Calculated properties

compound; symmetry; system; functional; remark; result; expt.
Ti4O5; I4/m, no. 87; +2% axial strain in the [001] direction; PBEsol+DMFT; -; "largest lasting moment of a d shell in the paramagnet 0.180 μB; largest instantaneous moment of a d shell 1.436 μB; mass enhancement of the quasiparticles 1.383"; -
ordered Sn0.5Si0.5O2; P312, no. 149; biaxial ε_∥ = -1.5%, (0001) plane; r2SCAN; doubtful: the cell's symmetry or starting geometry may have kept it from a lower structure; computed band gap 2.57 eV; -
CoPt7; Fm-3m, no. 225; biaxial ε_∥ = +2%, (001) plane; HSE06; doubtful; volume 15.1 Å³ per atom; -
Cd5ZnSSe5; P3m1; -3% biaxial strain in the (0001) plane, other dimensions held; GLLB-SC; -; computed smallest direct gap 1.433 eV; -
Mn3Co5Ni2; P3m1, no. 156; -; PET-OMat-S (machine-learned potential); -; energy of formation 0.03 eV per atom; -
Ag4CuIn3; P2/m, no. 10; -; PET-OMat-S (machine-learned potential); without LO-TO splitting; top optical phonon 167 cm⁻¹; -
Ag7Bi3; C2/m, no. 12; -; PBEsol; without LO-TO splitting; top optical phonon 124 cm⁻¹; -
LaPtGe2; Cmcm, no. 63; +1.2% axial strain in the [010] direction; r2SCAN; -; "longest distance from Ge to its first shell of neighbours 2.548 Å; mean transverse strain -0.428 %"; -
Ba3SrNb2O9; P-3m1, no. 164; +1.2% axial strain in the [11-20] direction; PBEsol; -; "energy relative to the unstrained cell 0.956 meV/atom; uniaxial stress, positive in tension 1.767 GPa"; -
ZrNb; Pmm2; -; PET-OMat-S (machine-learned potential); -; volume 20.4 Å³ per atom; -
Nb7Ni; R-3m; +1% uniaxial strain along [11-20]; TASK; -; density of states within about 0.4 eV of the Fermi level 0.878 states/eV per atom; -
Rh7Tl; Fm-3m, no. 225; -; r2SCAN; -; "density 13.15 g/cm³; mean distance to the nearest neighbour 2.743 Å; lattice constant a 7.758 Å; mean distance from the Tl site to its 12 nearest neighbours 2.743 Å"; -
1T-tantalum disulfide; P-3m1, no. 164; -0.75% axial strain in the [11-20] direction; r²SCAN+D3(BJ); -; volume 19.3 Å³ per atom; unstrained TaS2 (Fmm2): volume = 35.06 Å³/atom (diffraction)
Cr3GaC2; P63/mmc; +1% uniaxial strain along [11-20], other dimensions held; PBEsol; -; "mean distance to the nearest neighbour 2.060 Å; shortest distance from C to its first shell of neighbours 1.916 Å; longest distance from C to its first shell of neighbours 2.050 Å"; -
WRuNiSi3; R3m, no. 160; -; PBEsol; -; energy of formation -0.21 eV per atom; -
CSe2; P42/mnm; at 0.5 GPa; PBEsol+D3(BJ); doubtful; hole mass (harmonic mean over directions) 0.631 m_e; -